Simulation summary

We ran DFT (r2SCAN) on the Ta-V-Fe compound TaVFe (space group Imma) and found that its DOS within ~0.4 eV of EF is 1.055 states/eV per atom, its modulus of rigidity (Hill average) is 87.57 GPa, its polycrystalline Young's modulus (Hill) is 234.8 GPa, its Poisson's ratio (Voigt–Reuss–Hill average) is 0.341, its longitudinal sound velocity vl (polycrystalline) is 5.568 km s⁻¹ and its polycrystalline shear wave velocity is 2.737 km s⁻¹.

When an isolated sheet of Ga3SeS2 is calculated with DFT (PBEsol), the theoretical largest Eg near the Fermi energy is 2.236 eV and the theoretical energy of the lowest unoccupied state relative to the highest occupied state is 2.236 eV.

We ran DFT (LDA) on AlIn2As3 (aluminum indium arsenide) (space group Cmc21) and found that its electron band mass is 0.02 m₀.

We ran DFT (r2SCAN) on cubic SrFeO3 and found that its DOS within ~0.4 eV of EF is 0.163 states/eV per atom, its near-EF spin polarization is 11.45 % and its largest on-site spin moment is 3.294 Bohr magnetons. In the lab, it shows an ordered moment of 2.96 μB (cubic perovskite, single crystal, for Fe, 2 K, single-crystal neutron diffraction).